Computed values

tetragonal AgLi2PS4 (space group I-42m) by optB86b-vdW => atomic volume 19.8 Å³ per atom
monoclinic LiHgI3 (space group C2/m) by HSE06 => theoretical bandgap 2.33 eV
Ga5N3Sb2 (space group R3m) by PET-OMat-S (machine-learned potential) (remark: without LO-TO splitting) => ω_max(Γ) 647 cm⁻¹
SrMg2P2 (space group P-3m1), +2.4% uniaxial strain along [0001], other dimensions held by N12-SX => theoretical minimum direct band gap 2.971 eV, energy difference ΔE with respect to the unstrained lattice 4.324 meV/atom, σ (uniaxial, tension positive) 2.589 GPa
BaLa2Ni (space group R3m) by BEEF-vdW => mean density of states in a window of roughly ±0.2 eV centred on EF 1.506 states/eV per atom, ⟨vF⟩ 1.617 10⁵ m/s
rhombohedral La2CoSn (space group R3m), biaxially strained by -0.8% in the (11-20) plane by PBEsol (remark: without LO-TO splitting) => ω_max(Γ) 194 cm⁻¹
monoclinic Sr2YSbO6 (space group C2/m) by MACE-MPA-0 (machine-learned potential) => atomic volume 14.5 Å³ per atom
HfPd (space group Cmcm) by r2SCAN+rVV10 => mean density of states in a window of roughly ±0.2 eV centred on EF 0.568 states/eV per atom, ⟨vF⟩ 3.402 10⁵ m/s
rutile-type zirconium dioxide by PET-MAD-S 1.6 (machine-learned potential) => atomic volume 12.9 Å³ per atom; vs experiment: ZrO2 (P21/c): volume = 11.72 Å³/atom (diffraction)
Mn2B (space group I4/mcm) by WC => mean density of states in a window of roughly ±0.2 eV centred on EF 0.811 states/eV per atom
ZnGa2GeO6 (space group P-3m1) by rVV10 => K0 86 GPa
orthorhombic LaAuOS (space group Cmme) by MS0 => theoretical bandgap 0.96 eV
orthorhombic TiNbGaAl (space group Pmmm), biaxially strained by -1% in the (100) plane by HSE06 (remark: without LO-TO splitting) => ω_max(Γ) 336 cm⁻¹
SrCa2Ni3Si6 (space group C2/m) by MACE-MPA-0 (machine-learned potential) => G_VRH 54.15 GPa, Young's modulus (Voigt–Reuss–Hill average) 135.1 GPa, maximum zone-centre phonon frequency ω_max of the modelled cell 360.9 cm⁻¹, ΔE_mix vs. R-3m SrNiSi2 and R-3m CaNiSi2 6.843 meV/atom, Poisson's ratio (Voigt–Reuss–Hill average) 0.248, longitudinal sound velocity vl (polycrystalline) 6.393 km/s
rhombohedral Sr2AgP (space group R-3m) by PBEsol => frequency of the lowest Γ-point optical mode (negative values denote imaginary frequencies) 65.11 cm⁻¹
tetragonal Sr2Mg2SiGe (space group P4mm), [110] axis strained uniaxially by -1.5% by PET-OMAD-S (machine-learned potential) (remark: without LO-TO splitting) => ω_max(Γ) 287 cm⁻¹
monoclinic SnTiO3 (space group P2_1/m) by PBEsol => atomic volume 14.1 Å³ per atom
Cd2HgSe3 (space group Cc), +1.5% biaxial strain in the (001) plane by r2SCAN => energy difference ΔE with respect to the unstrained lattice 3.382 meV/atom, average of the two in-plane principal stresses (tension taken as positive) 1.228 GPa
GaMoO4F (space group P4/nmm) by HSE06 => theoretical bandgap 4.63 eV
K2NiF4-type Ca2SiO4 (space group I4/mmm), +2.4% uniaxial strain along [110], other dimensions held by PBEsol => frequency of the lowest Γ-point optical mode (negative values denote imaginary frequencies) 170.0 cm⁻¹, mean electronic dielectric constant ε∞ 3.800, isotropically averaged refractive index n(λ → ∞) 1.949; vs experiment: unstrained Ca2SiO4 (larnite): refractive index = 1.715 (at 589 nm, single tabulated value)
rhombohedral MgCdO2 (space group R3m) by MACE-MPA-0 (machine-learned potential) => G_VRH 31.37 GPa, Young's modulus (Voigt–Reuss–Hill average) 84.85 GPa, stiffness matrix element C11 142.2 GPa, stiffness matrix element C12 64.33 GPa, stiffness matrix element C13 65.17 GPa, stiffness matrix element C33 197.8 GPa
cubic HfAuAl (space group F-43m) by evGW0@r2SCAN => theoretical bandgap 0.97 eV
monoclinic vanadium diphosphide (VP2) (space group C2/m) by PET-MAD-S 1.6 (machine-learned potential) => atomic volume 13.6 Å³ per atom
rhombohedral SnIn2Se4 (space group R-3m) by rVV10 => E_f -0.46 eV atom⁻¹